With r2SCAN+rVV10, we obtain for rock-salt ScS [Fm-3m] a magnetic moment per atom of 0.00 Bohr magnetons per atom.

With r2SCAN+U, we obtain for SrAcFeTaO6 [P1] an enthalpy of formation of -3.16 eV/atom.

Calculations on MnTh2N3 (manganese thorium nitride) [No. 71] with r2SCAN yield a FM stabilisation energy against the most favourable competing order of -75 meV per magnetic atom.

With r2SCAN+U, we obtain for KMnO2 (potassium manganese oxide) [No. 63] a magnetic moment per atom of 0.00 Bohr magnetons per atom.

With PET-MAD, harmonic, on a structure that the potential relaxed and DFT didn't, we obtain for Sc2SnSiSe6 [No. 2] a lowest Γ-point optical phonon frequency from a machine-learned potential (negative if imaginary) of 47 1/cm, a highest Γ-point phonon frequency without LO-TO splitting (machine-learning potential) of 430 1/cm, a lowest cell-doubling zone-boundary phonon frequency (MLIP, imaginary modes shown as negative) of 24 1/cm, a wavenumber of the largest imaginary mode from a machine-learned force field (written as negative, 0 if absent) of 0 1/cm, a MLIP maximum phonon frequency of 439 1/cm and a ⟨ωph⟩ (ML potential) of 165 1/cm.

With r2SCAN, we obtain for PtGaAlO5 (platinum gallium aluminum oxide) [No. 2] an average volume per atom of 9.7 Å³ per atom.

In experiments on Ba2As (I4/mmm), the volume is 38.07 Å³/atom (diffraction). With r2SCAN+rVV10, we obtain for Ba2As (barium arsenide) [No. 139] an average volume per atom of 37.0 Å³ per atom.

With PBEsol+DMFT at 600 K with a fixed double counting, paramagnetic, we obtain for L10 iron platinum (double counting: fixed, bands: pbesol, kelvin: 600) an energy gap from paramagnetic DMFT of 0.0 eV, a largest dynamically screened local magnetic moment along a single axis in the paramagnetic phase (DMFT) of 2.66 Bohr magnetons and a largest unscreened (instantaneous) local moment along one axis within DMFT of 2.87 Bohr magnetons.